DFT results

[r2SCAN meta-GGA] Cu1 Ge2 Sc2 (C2/m, no. 12): Sc 3d PDOS per atom integrated over occupied states = 1.9, mean energy of the filled scandium 3d states measured from the Fermi level = -1.96 eV, Cu 3d PDOS per atom integrated over occupied states = 9.7, mean energy of the filled copper 3d states measured from the Fermi level = -3.84 eV, Ge 4s PDOS per atom integrated over occupied states = 1.4, mean energy of the filled germanium 4s states measured from the Fermi level = -9.22 eV
[r2SCAN meta-GGA] As1 Co3 (Cmcm, no. 63): interband imaginary permittivity ε″ at 3 eV = 12, interband imaginary permittivity ε″ at 5 eV = 7.0
[r2SCAN+rVV10] S4 Sn1 Sr2 (P21/c, no. 14): nearest-neighbour Sn–S distance = 2.36 Å, nearest-neighbour Sr–S distance = 2.90 Å
[r2SCAN meta-GGA] La2 O7 Ta1 Y1 (Cmcm, no. 63): nearest-neighbour Ta–O distance = 1.98 Å, nearest-neighbour Y–O distance = 2.33 Å, nearest-neighbour La–O distance = 2.35 Å
[r2SCAN+rVV10 shifted to the HSE06 gap] Br1 Cs1 F2 Ge1 (P21/m, no. 11): refractive index approximately perpendicular to (001) at a wavelength of 589 nm = 1.65, refractive index along the b axis at 589 nm = 1.69, RI at 589 nm (vibration direction 3° from a) = 2.01
[r2SCAN meta-GGA] Ba2MnZn2As2O2 (I4/mmm): G = 43.4 GPa, Young's modulus = 107 GPa, negative ratio of transverse to axial strain = 0.24, density = 6.13 g/cm³, B = 64.0 GPa, elastic anisotropy index Aᵁ = 0.46
[r2SCAN+rVV10] Ge1 Li2 Sr1 Te4 (I-42m, no. 121): E_hull = 6 meV/atom, cohesive energy of the solid = 3.37 eV/atom, density = 4.72 g/cm³, SOC-corrected formation energy = -0.962 eV/atom
[r2SCAN meta-GGA] Ba4 Pd3 (I-43d, no. 220): interband imaginary permittivity ε″ at 3 eV = 11, interband imaginary permittivity ε″ at 5 eV = 3.0
[r2SCAN meta-GGA] PuSe (R-3m): volume per atom = 25.5 A^3/atom [experiment: PuSe (Fm-3m): volume = 24.05 Å³/atom (diffraction)]
[r2SCAN meta-GGA] Ir6 Ni1 Ru2 (C2/m, no. 12), 99Ru Mössbauer spectroscopy: δ_IS (Ru, rel. to Ru metal) = -0.15 mm/s, Ru quadrupole coupling constant = -0.14 mm/s, main component V_zz of the EFG tensor at Ru = -1.76 ×10²¹ V/m², Ru-site field-gradient asymmetry parameter = 0.00
[r2SCAN meta-GGA] Ag4 Au2 In3 (P-1, no. 2): real dielectric function ε_1(633 nm) = -19, imaginary part of the dielectric constant at a wavelength of 633 nm = 17
[r2SCAN+rVV10] Cs1 Np2 Rb3 Te6 (C2/m, no. 12): main component V_zz of the EFG tensor at Cs = -8.35 ×10²¹ V/m², Cs-site field-gradient asymmetry parameter = 0.50, Cs quadrupolar coupling constant C_Q (absolute value) = 0.693 MHz, maximum cesium nuclear quadrupole resonance (NQR) frequency = 0.145 MHz
[r2SCAN meta-GGA] Ti2AuZn (Pmmm): interband imaginary permittivity ε″ at 0.5 eV = 64, interband imaginary permittivity ε″ at 0.75 eV = 42, interband imaginary permittivity ε″ at 1 eV = 29, interband imaginary permittivity ε″ at 1.25 eV = 25, interband imaginary permittivity ε″ at 1.5 eV = 20, interband imaginary permittivity ε″ at 2 eV = 15
[r2SCAN meta-GGA] G-phase Ta6Fe16Si7: N(E_F) with SOC = 0.56 per eV per atom, cohesive energy per atom with spin-orbit coupling (SOC) = 5.53 eV/atom
[r2SCAN meta-GGA] Au1 Nb2 Pd1 (P4/mmm, no. 123): real dielectric function ε_1(633 nm) = -13, imaginary part of the dielectric constant at a wavelength of 633 nm = 19
[r2SCAN meta-GGA] La2 O5 Zr1 (Pnma, no. 62): electron density-of-states effective mass = 4.4 mₑ, effective DOS N_c (T = 300 K) = 2.3e+20 per cm³, energy separation to the next conduction band = 0.00 eV, hole effective mass m_p* = 3.9 mₑ, DOS effective mass m*_DOS (holes) = 4.8 mₑ, VB effective density of states at 300 K = 2.6e+20 per cm³